Computed values

Q: What does SevenNet-0 (machine-learned potential) give for SrO4 (space group P2/m, #10) (remark: doubtful: it relaxed to a cell whose proportions differ from the given one's by over 8%)?
A: The average volume per atom is 16.7 Å^3/atom.

Q: What does PET-OMat-S (machine-learned potential) give for scheelite-type BaWO4 (space group I41/a)?
A: The average volume per atom is 17.7 Å^3/atom.

Q: What does EAM (force field) give for Co5Cu (space group P-6m2, #187)?
A: The average volume per atom is 11.2 Å^3/atom.

Task: estimate the r2SCAN result for K2FeRuO6 (space group R-3m) (2 + 2 superlattice).
Answer: average volume per atom 11.6 Å^3/atom

Q: What does r2SCAN give for Ba2FeRuO6 (space group Fm-3m, #225)?
A: The average volume per atom is 13.0 Å^3/atom.

Task: estimate the MACE-MPA-0 (machine-learned potential) result for Pt2SnGeO2 (space group Pc, #7) ((1,1) superlattice).
Answer: average volume per atom 15.8 Å^3/atom

Task: estimate the r²SCAN+D3(BJ) result for NaCaSb (space group F-43m, #216).
Answer: average volume per atom 32.6 Å^3/atom

Q: What does SevenNet-l3i5 (machine-learned potential) give for HfTiIr2 (space group Pmma, #51) ((4,4) superlattice)?
A: The average volume per atom is 16.5 Å^3/atom.

Q: What does rigid-ion Morse (force field) give for Ca2ZrSiO6 (space group P4/mmm, #123) ((1,1) superlattice)?
A: The average volume per atom is 12.0 Å^3/atom.

Q: What does PET-MAD-S 1.6 (machine-learned potential) give for Ta2Ti2WRu3 (space group P4/mmm) (4 + 4 superlattice)?
A: The average volume per atom is 15.6 Å^3/atom.

Task: estimate the PBEsol result for NbMo4 (space group I4/m).
Answer: average volume per atom 15.7 Å^3/atom

Q: What does PBEsol give for LaCuAuGa2 (space group I-4m2, #119)?
A: The average volume per atom is 19.2 Å^3/atom.

Q: What does LDA give for SnPbBiSbO4Cl2 (space group Amm2, #38) ((1,1) superlattice)?
A: The average volume per atom is 17.8 Å^3/atom.

Q: What does r2SCAN give for Al2S2Te (space group I4_1md, #109) (remark: doubtful: two programs disagree under PBEsol)?
A: The average volume per atom is 25.7 Å^3/atom.

Task: estimate the vdW-DF-cx result for Ni4InSb (space group F-43m, #216).
Answer: average volume per atom 14.0 Å^3/atom

Q: What does AM05 give for SrAuAs (space group P63/mmc)?
A: The average volume per atom is 24.2 Å^3/atom.

Experimentally, YTaO4 (P2/c) has a volume of 12.21 Å³/atom (diffraction).
Task: estimate the HSE06 result for M'-YTaO4.
Answer: average volume per atom 12.3 Å^3/atom

Q: What does PBEsol give for Y2Pt2NiPdIn2 (space group P3m1, #156) ((1,1) superlattice)?
A: The average volume per atom is 19.1 Å^3/atom.

When BaAgSb (P63/mmc) is measured, the volume is 30.99 Å³/atom (diffraction).
Q: What does SOGGA give for BaAgSb (space group P6_3/mmc, #194)?
A: The average volume per atom is 29.9 Å^3/atom.

Q: What does r²SCAN+SOC give for WV4Al (space group F-43m, #216)?
A: The average volume per atom is 14.0 Å^3/atom.

In the lab, LaAlO3 (Pm-3m) shows a volume of 11.11 Å³/atom (diffraction).
Q: What does MACE-MPA-0 (machine-learned potential) give for cubic LaAlO3 (space group Pm-3m)?
A: The average volume per atom is 11.1 Å^3/atom.

Q: What does r²SCAN-L give for CrMoP2 (space group P-6m2, #187) ((2,2) superlattice)?
A: The average volume per atom is 13.5 Å^3/atom.

In experiments on V2B3 (Cmcm), the volume is 8.41 Å³/atom (diffraction).
Task: estimate the SOGGA result for V2B3 (space group Cmcm, #63).
Answer: average volume per atom 8.1 Å^3/atom

Task: estimate the PBEsol result for Zr2InAl (space group Cmmm, #65).
Answer: average volume per atom 20.1 Å^3/atom